compound & symmetry & system & experiment & functional & remark & highest-frequency Γ mode without LO–TO splitting [cm-1] \\
\hline
Ga2SbPAs2 & I-4m2 & - & - & PET-OMat-S (machine-learned potential) & without LO-TO splitting & 308 \\
PNbO4 & Cmmm & - & - & PET-OMat-S (machine-learned potential) & without LO-TO splitting & 791 \\
chalcopyrite CuInSe2 & I-42d & -1% uniaxial strain along [001] & unstrained CuInSe2 (I-42d): highest zone-centre phonon 212 cm⁻¹ (unpolarised far-infrared reflectivity) & MACE-MPA-0+D3(BJ) (machine-learned potential) & without LO-TO splitting & 215 \\
Li3LaPAs & P3m1 & - & - & AM05 & without LO-TO splitting & 458 \\
tetradymite-type Sb2SeTe2 & - & biaxially strained by -0.75% in the (0001) plane & unstrained Sb2SeTe2 (rhombohedral tetradymite-type, R-3m): highest zone-centre phonon 168 cm⁻¹ (300 K, polarised micro-Raman) & PBE+D3(BJ) & without LO-TO splitting & 183 \\
GaB5N4As2 & P3m1 & - & - & GFN1-xTB (tight binding) & without LO-TO splitting & 1076 \\
Ge2STe & Pm & biaxially strained by -1.6% in the (001) plane & - & PBE & without LO-TO splitting & 248 \\
Mg2STe & P3m1 & - & - & LDA & without LO-TO splitting & 353 \\